## Mn2Fe (C2/c, #15)
PET-OMat-S (machine-learned potential) results
remark: without LO-TO splitting
maximum zone-center phonon frequency (no LO-TO splitting): 288 cm-1

## LaIr3Ni2 (P6/mmm, #191)
MS-PBEl results
cell volume per atom: 16.0 Å³/atom

## KBrCl2 (P63/mmc, #194)
DFT (r2SCAN) results
remark: without LO-TO splitting
maximum zone-center phonon frequency (no LO-TO splitting): 301 cm-1

## SnGe6C (P3m1, #156)
OFR2 results
cell volume per atom: 21.2 Å³/atom

## BaFeO3 (Pm-3m, #221), ε_biax = -2.25% in the (001) plane, all other strains zero
PET-OMat-S (machine-learned potential) results
remark: without LO-TO splitting
maximum zone-center phonon frequency (no LO-TO splitting): 477 cm-1

## NiSnF6 (R-3, #148)
DD-r2SCANH results
calculated energy band gap: 8.53 eV

## RhCuTe4 (P2/m, #10), at p = 2 GPa
hybrid DFT (HSE06) results
calculated energy band gap: 0.00 eV

## Be4Te3Se (Amm2)
hybrid DFT (HSE06) results
calculated direct gap Eg,dir: 2.752 eV

## K2ScF5 (P4/mmm, #123)
PET-MAD-S 1.6 (machine-learned potential) results
remark: without LO-TO splitting
maximum zone-center phonon frequency (no LO-TO splitting): 561 cm-1

## NaLiAl2Se4 (I-4, #82)
DD-RSH-CAM results
calculated direct gap Eg,dir: 4.692 eV

## Al8P7As (P3m1)
DFT (r2SCAN) results
formation energy per atom: -0.73 eV per atom

## CaCl2 (Fm-3m)
DFT-PBEsol results
mass density: 2.536 g/cm3
mean nearest-neighbour distance: 2.868 Å
lattice constant a: 6.624 Å
avg. distance from Ca to its 8 NNs: 2.868 Å
experiment: CaCl2 (hydrophilite, Pnnm): density 2.15 g/cm³

## GaAl3P3Sb (Cm, #8), under uniaxial strain of -1% in the [010] direction
DFT (LDA) results
strain energy per atom: 0.831 meV per atom
σ_uniaxial (tensile > 0): -1.224 GPa

## HgZn2Se3 (Cc, #9)
hybrid DFT (HSE06) results
formation energy per atom: -0.68 eV per atom

## ZnAsTe (Pmn21, #31), constrained to the CoAsTe lattice
hybrid DFT (HSE06) results
calculated energy band gap: 0.00 eV

## RbLiSnCl6 (P312, #149), at p = 3 GPa
HSE06+BSE results
binding energy Eb of the lowest-energy direct exciton: 1.603 eV
lowest dipole-allowed exciton energy: 3.301 eV
refractive index at 589 nm including excitonic effects: 1.905

## LiNbO3 (P4mm, #99)
DFT-PBEsol results
remark: without LO-TO splitting
maximum zone-center phonon frequency (no LO-TO splitting): 747 cm-1
experiment: LiNbO3 (R-3): highest zone-centre phonon 738 cm⁻¹ (powder, Raman scattering)

## Lu3ScC2Cl4 (Pm, #6)
LAK results
remark: doubtful: it includes the strain energy of another functional's geometry
formation energy per atom: -1.82 eV per atom

## Pt7Ag (Fm-3m)
BLYP results
remark: doubtful: it includes the strain energy of another functional's geometry
formation energy per atom: 0.07 eV per atom

## CdZn7Te8 (P3m1, #156)
hybrid DFT (HSE06) results
calculated energy band gap: 1.92 eV

## FeSnF6 (R-3)
r2SCAN+rVV10 results
cell volume per atom: 13.0 Å³/atom
experiment: volume 14.09 Å³/atom (diffraction)

## NbPt3Zn2 (P4/mmm, #123)
PBEsol+DMFT results
largest local d moment surviving at long times in the paramagnet: 0.144 Bohr magnetons
maximum equal-time d-shell moment: 1.728 Bohr magnetons
quasi-particle mass in units of the bare band mass: 1.059

## RuPSe (P21/c, #14), at p = 12 GPa
hybrid DFT (HSE06) results
cell volume per atom: 15.1 Å³/atom

## YBiO2I2 (P4mm), +1% biaxial strain in the (001) plane
MACE-MPA-0+D3(BJ) (machine-learned potential) results
strain energy per atom: 2.001 meV per atom
average in-plane stress (σxx + σyy)/2 (tensile > 0): 1.315 GPa